Formula, Space group, lab value, Functional, "V_MLIP (MLIP-relaxed geometry, not DFT-relaxed) [Å³ per atom]", Energy of formation ΔEf from a machine-learned interatomic potential at the geometry optimized with that potential rather than DFT [eV atom⁻¹], "ML-potential decomposition energy (negative if stable, structure relaxed by the potential and not by DFT) [meV per atom]"
GaSc, Cmcm, volume = 19.98 Å³/atom (diffraction), "a learned potential, on a structure that the potential relaxed and DFT didn't", 19.85, -0.632, -13